Simulation summary

| crystal | space group | case | method | remark | result | experimental value |
|---|---|---|---|---|---|---|
| monoclinic Fe8Al2Si | C2/m, monoclinic | - | DFT (r2SCAN) | - | bulk elastic modulus 150 GPa | - |
| trigonal Mg3Au2Zn | P-3m1, trigonal | (10-13) slab | DFT (r2SCAN) | - | work function φ 3.95 eV | - |
| Li5Mn6O12 | P1 | temperature: 300 | Boltzmann equation in PET-OMat, on a structure that the potential relaxed and DFT didn't | without scattering by spins | lattice thermal conductivity along the b axis at room temperature from the Boltzmann transport equation with a machine-learning potential 3.71 W/(m K); c-axis phonon thermal conductivity κ_ph at room temperature (Boltzmann transport equation, MLFF) 3.60 W/(m K) | - |
| olivine-type Mg2SnSe4 | - | - | r2SCAN+rVV10 | - | density 4.59 g/cm^3; energy above the lowest-energy combination of other phases 11 meV atom⁻¹; cohesive energy (E_coh) 3.58 eV atom⁻¹ | - |
| tetragonal Li2SrBi2 | P4/nmm, tetragonal | start: r²SCAN | G₀W₀@r2SCAN | - | hot-electron lifetime at 2 eV (G0W0) 22.2 fs; electron IMFP at 2 eV (G0W0) 10.2 nm; G0W0 hole lifetime at 2 eV 2.2 fs; G0W0 hole inelastic mean free path at 2 eV 1.1 nm; electron IMFP at 5 eV (G0W0) 1.6 nm | - |
| trigonal K3V5O14 | P31m, trigonal | - | r2SCAN+rVV10 | - | atomic volume 14.3 Å³ per atom | volume = 14.72 Å³/atom (100 K, diffraction) |
| tetragonal Mg2SeS | P-4m2, tetragonal | - | G₀W₀@r2SCAN, with spin-orbit coupling where it matters, at 300 K | - | G0W0 hole density-of-states effective mass 1.32 m_0 | - |
| monoclinic MnV2O6 | - | - | Boltzmann equation in r2SCAN+U | without scattering by spins | lattice thermal conductivity anisotropy κ_max/κ_min at room temperature (r2SCAN+U, BTE) 2.53; lowest directional κ_L at room temperature (r2SCAN+U, phonon BTE) 2.50 W/(m K); average lattice thermal conductivity at room temperature (r2SCAN+U) 4.10 W/(m K) | - |
| Hf3Ir | I-42m | - | r2SCAN, from the Fermi surface | - | average plasma frequency 1.79 eV | - |
| orthorhombic Mn5Fe | Cmmm, orthorhombic | - | r2SCAN+DMFT at 600 K with a fixed double counting | - | relative resistivity variation (assumed scattering rate 1/τ → 0.1/τ) 5 %; S²σ (paramagnetic, DMFT, T = 600 K) 0.0 μW/(cm K²); paramagnetic-state electron thermal conductivity at 600 K from dynamical mean-field theory 13.4 W/(m K) | - |
| orthorhombic Au5ZnGa | Cmcm, orthorhombic | - | DFT (r2SCAN) | - | rms Fermi velocity 10.19 10⁵ m/s; plasma frequency along the a axis 7.05 eV; plasma frequency for light polarized along b 6.17 eV; plasma frequency ω_p along c 6.14 eV | - |
| tetragonal CuGa2O4 | I4_1/amd, tetragonal | - | r2SCAN+U | - | maximum local magnetic moment 0.74 μB; net magnetization 0.00 T; energy change from FM to the most stable non-FM ordering -4 meV per magnetic atom | - |
| β-GaS | P6_3/mmc, hexagonal | - | AMSET without the carriers' screening of phonons (r2SCAN's bands fitted to HSE06's, with spin-orbit coupling) | - | fraction of hole scattering due to polar phonons in the pure crystal at 600 K 85 %; p-type power factor anisotropy at 600 K (AMSET, best-axis peak over worst-axis value at the same doping) 4.7; p-type PF_max (AMSET, best axis, 600 K) 14.6 μW/(cm K²); AMSET electrical conductivity at 600 K for a hole concentration of 10¹⁹ cm⁻³ 27 S/cm; hole mobility at p = 10¹⁹ cm⁻³ and 600 K (AMSET) 17 cm²/(V s) | - |
| trigonal Ge3TeSe2 | P3m1, trigonal | - | strained cells' levels (r2SCAN, without spin-orbit coupling) | - | hole deformation potential 3.8 eV | - |
| La2Zr2O7 pyrochlore | - | - | hybrid DFT (HSE06) | - | clamped-ion dielectric permittivity ε(∞) 4.18; frequency of the softest optical mode at the Brillouin-zone center 47 cm^-1; frequency of the highest optical mode at the Γ point (LO–TO splitting included) 747 cm^-1 | - |
| monoclinic TlTeS | P2_1, monoclinic | - | r2SCAN+rVV10 | - | atomic volume 31.6 Å³ per atom | - |